1. zinc(II) selenide (ZnSe), film with its surfaces parallel to the (10-10) planes, about 14 Å thick: PBEsol lattice parameter a 3.974 Å, unit cell dimension b 6.530 Å, mean NN distance 2.402 Å, geometric thickness (center to center of the outermost atoms) 11.89 Å
2. BaAl2B2O7 in R32, neutral Ba vacancy, 48-atom cell: PBEsol mean outward relaxation of the nearest neighbours around the defect 0.123 Å, largest displacement of a host atom 0.133 Å
3. HfSTe in #2: PBE+D3(BJ) (remark: doubtful: it relaxed to a cell whose proportions differ from the given one's by over 8%) volume 25.5 Å^3/atom
4. Ag3Cu3Sn2 in Pm: PBEsol formation energy 0.03 eV per atom
5. tungsten telluride (WTe2), two-dimensional structure, under -0.75% of biaxial strain in its plane: MS2 CBM depth below vacuum 3.64 eV
6. strontium sulphide (SrS), film with its surfaces parallel to the (001) planes, about 12 Å thick, with Mg for the outermost Sr: PBE CBM depth below vacuum 4.26 eV
7. KInTe2 in I4/mcm: r2SCAN lattice parameter a 8.733 Å, length of lattice vector c 7.391 Å [experiment: a = 8.598, c = 7.312 Å (296 K, diffraction)]
8. Au3NbSe2S2 in #35: PET-OMAD-S (machine-learned potential) GH 18.71 GPa, isotropic Young's modulus in the Voigt–Reuss–Hill (VRH) scheme 48.28 GPa, max. Γ phonon freq. (computed cell) 369.4 cm-1
9. platinum(IV) sulfide (PtS2) in #164, two-dimensional structure, 4 layers: LDA conduction-band effective mass 0.35 m0
10. ordered MoSe0.5Te1.5 in #6, substitutional bismuth on the tellurium site (site 3 of 6), 16.7% Bi: r2SCAN+D3(BJ) D(E) averaged from about 0.4 eV below to about 0.4 eV above EF 0.410 states/eV per atom
11. SrGaGeH in #156: PW91 volume 19.8 Å^3/atom
12. Cu2TlTe2 (101) in #139, 11.7 Å film: r2SCAN (remark: doubtful: it includes the strain energy of another functional's geometry) γ_surf 0.26 J m⁻²
13. Zr2Sn2Se5S3, sheet: PET-MAD-S 1.6 (machine-learned potential) formation energy -1.01 eV per atom
14. NbMoCN in #186: PBE D(E) averaged from about 0.4 eV below to about 0.4 eV above EF 0.285 states/eV per atom
15. ordered Mg0.5Cd0.5S in #156: PET-OMat-S (machine-learned potential) volume 24.6 Å^3/atom
16. tantala (Ta2O5) in #65, (010) slab, 6.6 Å film: PBE γ_surf 0.64 J m⁻²
17. V2Pt5NiSi8 in #6: SevenNet-l3i5 (machine-learned potential) formation energy -0.61 eV per atom
18. BiSbTe3, substitutional manganese on the bismuth site in a sheet, 1 in 4: PBEsol (remark: doubtful) vacuum work function 4.55 eV
19. YCl3 in C2/m, sheet, 2 layers: LDA ionization energy 8.38 eV
20. La7RuPdTe2 in Cm, neutral La vacancy (site 7 of 7), 33-atom cell: LDA mean outward relaxation of the nearest neighbours around the defect 0.172 Å, largest displacement of a host atom 0.646 Å
21. ordered Sn0.5Si0.5O2 (100) in #113, 6.7 Å film: PBE calculated minimum direct band gap 1.843 eV
22. zinc-blende aluminum nitride, neutral lithium at an interstitial site, 32-atom cell: PBE (remark: doubtful) total spin moment ms of the cell 0.171 μ_B, largest local magnetic moment (spin contribution) 0.003 μ_B
23. TiNbInC in #187: PBE (remark: without LO-TO splitting) highest optical phonon frequency at Γ 622 cm-1
24. BiAsSe2Te in #160, two-dimensional structure, 2 layers: HSE06@PBE calculated minimum direct band gap 0.969 eV